Computed values

With DFT-r2SCAN, we obtain for the (001) surface plane of tetragonal Sn₄Au₃Rb (P4/mmm) a surface energy of 0.43 J/m2. Calculations on hexagonal lanthanum fluorocarbonate (La(CO₃)F) (P6̄2m) with r2SCAN+rVV10 yield a net moment of 0.00 μB/atom. With DFT-r2SCAN, we obtain for rhombohedral scandium sesquisulfide (Sc₂S₃) (R3̄) an electronic permittivity by r2SCAN of 7.05. With DFT-HSE06, we obtain for ilmenite zinc metastannate a theoretical least direct gap of 3.50 eV, a density of 6.75 g/cm³ and an energy above competing phases of 60 meV/atom. Experimentally, it has a band gap of 3.7 eV (powder, optical absorption). Calculations on CePd2Ga3 (P6/mmm) with DFT-r2SCAN yield a bulk modulus of 112 GPa. Calculations on monoclinic lanthanum beryllate (La₂Be₂O₅) (C2/c) with DFT-r2SCAN yield a lattice thermal conductivity along a at 300 K by the Boltzmann equation in r2SCAN of 3.02 W/(m K), a lattice thermal conductivity along b at 300 K by the Boltzmann equation in r2SCAN of 2.61 W/(m K), a lattice thermal conductivity along c at 300 K by the Boltzmann equation in r2SCAN of 2.88 W/(m K), a free path beyond which half of the heat is carried at 300 K by the Boltzmann equation in r2SCAN of 3.1 nm, a mean lattice thermal conductivity with one isotope of each element at 300 K by the Boltzmann equation in r2SCAN of 2.84 W/(m K) and a share of the heat-carrying phonons' scattering that is by four-phonon collisions at 300 K by the Boltzmann equation in r2SCAN of 19.4 %. Experimentally, it has a thermal conductivity of 0.047 W/(cm K) (monoclinic, single crystal) and a thermal conductivity of 5 W/(m K) (laser rod material). With a fit to the RPA's screening (on r2SCAN's bands), we obtain for tetragonal SnIn₂ZnP₄ (I4̄) an inverse range of the screening of 1.20 Å⁻¹. Calculations on cubic Co₃Cu₃Te₂O₁₂ (I2₁3) with r2SCAN+U yield a density of 6.14 g/cm³ and an energy above competing phases of 4 meV/atom. With DFT-r2SCAN, we obtain for monoclinic Ga₂Si₂O₇ (C2/c) (remark: without LO-TO splitting) a top optical phonon of 1120 cm-1. With r2SCAN+rVV10, we obtain for Ag2SeO4 (Fddd) an energy of formation of -0.57 eV/atom. Measurements on Ag2SeO4 (Fddd) find a formation enthalpy of -422.51 kJ/mol, or -0.62557 eV/atom (powder, 298 K, solution calorimetry). With Boltzmann equation in r2SCAN, with Ta's mass set to 92.9, we obtain for wolframite indium tantalate (P2/c) (temperature: 300, mass of: Ta, mass: 92.9) a share of the lattice thermal conductivity that is tunnelling between modes at 300 K by the Boltzmann equation in r2SCAN, with one element's mass changed of 2.85 %, a share of the heat-carrying phonons' scattering that is by four-phonon collisions at 300 K by the Boltzmann equation in r2SCAN, with one element's mass changed of 3.6 %, a free path beyond which half of the heat is carried at 300 K by the Boltzmann equation in r2SCAN, with one element's mass changed of 51.6 nm, a lattice thermal conductivity along a at 300 K by the Boltzmann equation in r2SCAN, with one element's mass changed of 12.56 W/(m K), a lattice thermal conductivity along b at 300 K by the Boltzmann equation in r2SCAN, with one element's mass changed of 9.08 W/(m K) and a lattice thermal conductivity along c at 300 K by the Boltzmann equation in r2SCAN, with one element's mass changed of 15.09 W/(m K). Calculations on double perovskite AlSr₂SbO₆ with DFT-HSE06 yield a theoretical least direct gap of 4.13 eV. With DFT-HSE06, we obtain for orthorhombic ZnCu₂GeTe₂S₂ (Fmm2) a theoretical least direct gap of 0.46 eV and a theoretical band gap with spin-orbit coupling of 0.41 eV. With r2SCAN+rVV10, we obtain for LaBO3 (Pnma) a net moment of 0.00 μB/atom. With Boltzmann equation in r2SCAN, we obtain for Gd3YO6 (R-3) a share of the lattice thermal conductivity that is tunnelling between modes at 300 K by the Boltzmann equation in r2SCAN of 3.68 % and a mean width of the phonons, as a share of their frequency, in r2SCAN at 300 K of 1.7 %. With Boltzmann equation in PET-OMat, on a structure that the potential relaxed and DFT didn't, we obtain for FeB2O4 (P-1) (temperature: 300) a mean width of the phonons, as a share of their frequency, at 300 K by the Boltzmann equation in a learned potential of 1.20 %, a share of the lattice thermal conductivity that is tunnelling between modes at 300 K by the Boltzmann equation in a learned potential of 4.00 %, a share of the heat-carrying phonons' scattering that is by four-phonon collisions at 300 K by the Boltzmann equation in a learned potential of 5.0 % and a free path beyond which half of the heat is carried at 300 K by the Boltzmann equation in a learned potential of 14.3 nm. With DFT-HSE06, we obtain for KCaBiCl6 (P-31c) a net moment of 0.00 μB/atom. With r2SCAN+U, we obtain for monoclinic V₂ScO₆ (Cm) a density of 3.35 g/cm³ and an energy above competing phases of 56 meV/atom. Calculations on monoclinic Mn₈Ba₈O₂₁ (Pm) (gap: HSE06, wavelength: 589, thickness: 500) with r2SCAN+U with independent particles and HSE06's gap, at 589 nm yield a refractive index at 589 nm, if that lies below the direct gap of 2.35 and a birefringence at 589 nm, if that lies below the direct gap of 0.099. Calculations on orthorhombic ordered Mg₀.₅Zn₀.₅Ga (Pnma) with DFT-r2SCAN yield a shear modulus of 27 GPa and a Young's modulus of 72 GPa. With DD-r2SCANH with spin-orbit coupling, we obtain for chernovite-(Y) (yttrium arsenate) an excess of the least direct gap over the band gap by DD-r2SCANH of 0.00 eV. Calculations on the (21-31) surface of Sc6MoO12 (R-3) with r2SCAN+rVV10 yield a surface energy of 1.23 J/m2. Calculations on Sr2Ca(PO4)2 (R-3m) with DFT-HSE06 yield a theoretical band gap of 7.36 eV. Calculations on rhombohedral Zr₂NTe (R3m) with DFT-r2SCAN yield a density of 7.59 g/cm³, an energy above competing phases of 216 meV/atom, a cohesive energy of 5.89 eV/atom and a states at Fermi level of 0.51 per eV per atom.